Simulation summary

[r2SCAN+rVV10] Ba3In8Bi3 (Immm): formation energy per atom = -0.49 eV atom⁻¹
[r²SCAN] Ra2YbTaO6 (Fm-3m): formation energy per atom = -3.31 eV atom⁻¹
[r²SCAN] Ti3GaC (Cmcm): formation energy per atom = -0.76 eV atom⁻¹
[r²SCAN] FeIr2Ge4 (C2/m): formation energy per atom = -0.13 eV atom⁻¹
[r²SCAN] Eu2BN2Cl (R-3m): formation energy per atom = -1.69 eV atom⁻¹
[r²SCAN] ZrPdGa5 (P4/mmm): formation energy per atom = -0.45 eV atom⁻¹
[r2SCAN+rVV10] IO2 (P2_1/c): formation energy per atom = -0.26 eV atom⁻¹
[r2SCAN+rVV10] BaIn2Bi (P4/mmm): formation energy per atom = -0.49 eV atom⁻¹
[r²SCAN] GdOF (P4/nmm): formation energy per atom = -4.10 eV atom⁻¹ [lab value: GdOF (R-3m): formation enthalpy = -1201 kJ/mol (powder, 298 K, oxide melt drop solution calorimetry)]
[r2SCAN+rVV10] K4HfTe4 (P42/nmc): formation energy per atom = -1.20 eV atom⁻¹
[r²SCAN] Y2Sc4Al3N3 (C2/c): formation energy per atom = -1.28 eV atom⁻¹
[r2SCAN+rVV10] K5AuO2At2 (Pbam): formation energy per atom = -1.33 eV atom⁻¹
[r2SCAN+rVV10] Li2Al2Te3Se (C2): formation energy per atom = -0.92 eV atom⁻¹
[r2SCAN+rVV10] La4Bi2AsTe (P2/m): formation energy per atom = -1.58 eV atom⁻¹
[r²SCAN] La3RhSn3 (C2/m): formation energy per atom = -0.89 eV atom⁻¹
[r²SCAN] PbScPuO6 (P-31c): formation energy per atom = -2.52 eV atom⁻¹
[r²SCAN] TiIrZn2 (Pmmn): formation energy per atom = -0.53 eV atom⁻¹
[r²SCAN] Ti5Nb2Mo2 (C2/m): formation energy per atom = -0.04 eV atom⁻¹
[r2SCAN+rVV10] Cu(HSeO3)2·2H2O (P21/c): formation energy per atom = -0.95 eV atom⁻¹
[r2SCAN+rVV10] Hg4I (C2/m): formation energy per atom = -0.10 eV atom⁻¹
[r2SCAN+rVV10] C17H17NO3 (P21/m): formation energy per atom = -0.12 eV atom⁻¹
[r²SCAN] MoPd6Pt2 (C2/m): formation energy per atom = -0.14 eV atom⁻¹
[r²SCAN] ZrRhGe2 (Pbam): formation energy per atom = -0.75 eV atom⁻¹
[r2SCAN+U] LiMn2(PO4)3 (P-1): formation energy per atom = -2.26 eV atom⁻¹
[r2SCAN+rVV10] Rb2HfCl4F2 (C2/m): formation energy per atom = -2.81 eV atom⁻¹
[r²SCAN] Y4PdZn (F-43m): formation energy per atom = -0.43 eV atom⁻¹
[r²SCAN] Zr8Al (I4/mmm): formation energy per atom = -0.09 eV atom⁻¹
[r²SCAN] BaIr2B2 (Fddd): formation energy per atom = -0.61 eV atom⁻¹
[r²SCAN] Bi2Ti2O7 (C2/m): formation energy per atom = -2.39 eV atom⁻¹
[r²SCAN] ordered NiIn0.2Al0.8 (P4/mmm): formation energy per atom = -0.56 eV atom⁻¹
[r²SCAN] SrCuAg (P-6m2): formation energy per atom = -0.14 eV atom⁻¹
[r2SCAN+U] K2CuPd3F12 (C2/m): formation energy per atom = -1.90 eV atom⁻¹